- SrPdIn4 (space group #11), La substituting for Sr, 1 out of 4: WC density of states within about 0.4 eV of the Fermi level 0.388 states/eV per atom
- LaPd4Sn6 (001) (space group #121), 10.0 Å thick layer: hybrid DFT (HSE06) (remark: doubtful: it includes the strain energy of another functional's geometry) surface energy 0.58 J/m2
- Al8N2P4SbAs (space group #38): DFT (r2SCAN) formation energy -0.68 eV/atom
- ordered BiI0.5Br2.5 (space group #1): HSE06+D3(BJ) electron effective mass 0.61 m_e
- Sr2ScO3Cl (100) (space group #129), 10.2 Å thick layer: vdW-DF2 electron affinity 1.49 eV
- TiMo8 (space group #139), neutral Ti on the Mo site (next to 6 Mo and 2 Ti), 27-atom simulation cell, Ti-rich chemical potentials: r2SCAN+rVV10 formation energy -0.34 eV
- TiMnCoSn (space group #216), neutral Mn on the Co site, cell size N_atoms = 32: mBEEF (remark: doubtful: the moment doesn't fit the electron count, so bands are partly filled on this k-mesh) net spin moment of the cell 25.33 μB, largest spin moment on one atom 3.336 μB
- Ag2InSe2S (space group #9): DFT (r2SCAN) density of states within about 0.4 eV of the Fermi level 0.524 states/eV per atom
- chalcopyrite In0.5Ga0.5Sb (110), 6.7 Å thick layer: hybrid DFT (HSE06) ionization potential 4.96 eV
- ordered GaSe0.75S0.25 (space group #31), neutral Ga-site vacancy (site 4 of 4), cell size N_atoms = 32: r2SCAN+D3(BJ) (remark: doubtful) net spin moment of the cell 0.446 μB, largest spin moment on one atom 0.051 μB
- Au6Ag5Sn (010) (space group #12), 13.1 Å thick layer: r2SCAN+SOC work function 4.50 eV
- Ti4Ru5Al (101) (space group #123), 6.0 Å thick layer: DFT-PBEsol surface energy 3.15 J/m2
- ordered Hg0.6Zn0.4Te (space group #22), I substituting for Te (site 2 of 3), 1 out of 15: r2SCAN+D3(BJ) substitution energy 0.41 eV
- L12 MnNi3 (space group Pm-3m): OFR2 density of states within about 0.4 eV of the Fermi level 0.942 states/eV per atom, spin polarisation near the Fermi level 2.98 %, largest spin moment on one atom 3.388 μB [measured: ordered moment = 3.18 μB (for Mn, ordered alloy, average Mn moment)]
- Ca2SnO4 (space group #55), Re substituting for Sn, 1 out of 4: DFT (r2SCAN) net spin moment of the cell 3 μB
- Rh5AuIn4 (space group #123): DFT-PBEsol density of states within about 0.4 eV of the Fermi level 0.557 states/eV per atom
- BaAs2O6 (space group C2/c), Ge substituting for As (6-fold site), 1 in 8: hybrid DFT (HSE06) (remark: doubtful: a hybrid seldom loses a moment, so this one has probably kept a false state from its start) theoretical widest gap near the Fermi level 4.761 eV, theoretical gap between filled and empty levels 0.000 eV, net spin moment of the cell 0.000 μB, largest spin moment on one atom 0.122 μB
- ZrP (space group #160), Sb substituting for P (site 2 of 2), 1 out of 14: hybrid DFT (HSE06) substitution energy 2.83 eV
- CaSiN2 (space group #122): DFT (r2SCAN) theoretical widest gap near the Fermi level 4.500 eV, theoretical gap between filled and empty levels 4.500 eV [measured: CaSiN2 (Pbca): optical gap = 4.5 eV (at an unstated temperature, by diffuse reflectance)]
- Zr5Pb3P (space group #193), neutral Pb-site vacancy, 36-atom simulation cell, with respect to the elemental phases: DFT (r2SCAN) formation energy 3.29 eV
- TlCuSe (space group #129), neutral Cu-site vacancy, cell size N_atoms = 24: hybrid DFT (HSE06) theoretical widest gap near the Fermi level 0.524 eV, theoretical gap between filled and empty levels 0.000 eV [measured: TlCuSe (P4/nmm): band gap = 0.56 eV (polycrystal, doped, Arrhenius fit of Hall carrier density)]
- PtAu4Ag (010) (space group #36), 14.8 Å thick layer: DFT (r2SCAN) (remark: doubtful: the cells may differ in a second way, such as a distortion that only some of them made, so their differences needn't come from the stated change) surface energy 1.03 J/m2
- Mo3GeSi5 (space group Imm2), (010) surface, 9.6 Å film: DFT-PBEsol density of states within about 0.2 eV of the Fermi level 0.533 states/eV per atom
- Pt2NiCu9 (space group P-3m1): DFT-PBEsol lowest optical phonon at the zone centre (negative if imaginary) 74.70 cm⁻¹
- Fe3Co2Ni3 (space group P4mm), (110) surface, 5.2 Å film: DFT-PBEsol mean distance to the nearest neighbour 2.411 Å, distance between the film's outermost nuclei 3.575 Å, shortest distance between two atoms 2.382 Å
- Y5AgCu2 (space group #140), neutral Y-site vacancy (12-fold site), 32-atom simulation cell, with respect to the elemental phases: hybrid DFT (HSE06) (remark: doubtful: it includes the strain energy of another functional's geometry) formation energy 1.72 eV
- PdCuSn (001) (space group #139), 20.3 Å thick layer: DFT (r2SCAN) mean distance to the nearest neighbour 2.662 Å, distance between the film's outermost nuclei 17.60 Å, shortest distance between two atoms 2.620 Å
- MgCdZn6S8 (space group #111), neutral Zn on the S site (next to 1 Mg and 3 Zn), cell size N_atoms = 32: DFT (r2SCAN) mean outward shift of the defect site's first shell of neighbours 0.040 Å, largest shift of a host atom 0.297 Å
- Fe3Ge2 (10-11) (space group #166), 12.5 Å thick layer: DFT (r2SCAN) (remark: doubtful) work function 4.65 eV
- Ca2Ag (space group #62), neutral Ca interstitial, cell size N_atoms = 24: DFT-PBEsol density of states within about 0.4 eV of the Fermi level 0.837 states/eV per atom
- Tl2TeCl2Br4 (space group #12): hybrid DFT (HSE06) formation energy -0.75 eV/atom
- 2H-NbTe2: r2SCAN+rVV10 density of states within about 0.4 eV of the Fermi level 0.740 states/eV per atom